First-principles data

cubic K2SiF6 in Fm-3m, no. 225, +1.5% [111] uniaxial strain
functional: PBEsol
remark: without LO-TO splitting
highest Γ-point phonon frequency: 717 1/cm
expt.: unstrained K2SiF6 (cubic, Fm-3m): highest zone-centre phonon = 722 cm⁻¹ (powder, infrared and INS)

MoMn2Si in Fm-3m, no. 225
functional: PET-OMat-S (machine-learned potential)
remark: without LO-TO splitting
highest Γ-point phonon frequency: 320 1/cm

RbNiCl3 in P63/mmc, -1.5% biaxial strain in the (0001) plane
functional: PBE
remark: without LO-TO splitting
highest Γ-point phonon frequency: 272 1/cm

ordered CuIn0.5Ga0.5O2 in C2/m, no. 12, pressurized to 7.5 GPa
functional: r²SCAN
remark: without LO-TO splitting
highest Γ-point phonon frequency: 737 1/cm

ordered In0.75Ga0.25Se in I-42m, no. 121
functional: r²SCAN
remark: without LO-TO splitting
highest Γ-point phonon frequency: 255 1/cm

InS in P-6m2
functional: LDA
remark: without LO-TO splitting
highest Γ-point phonon frequency: 299 1/cm
expt.: InS (Pnnm): highest zone-centre phonon = 317.6 cm⁻¹ (single crystal, 300 K, Raman scattering)

ordered CdS0.5Se0.5 in P-4m2, no. 115, +2.4% [100]/[001] shear strain
functional: Stillinger-Weber (force field)
remark: without LO-TO splitting
highest Γ-point phonon frequency: 368 1/cm

ordered MoSe1.5Te0.5 in P3m1, no. 156, ε_biax = +0.5% in the (0001) plane
functional: PBE+D3(BJ)
remark: without LO-TO splitting
highest Γ-point phonon frequency: 341 1/cm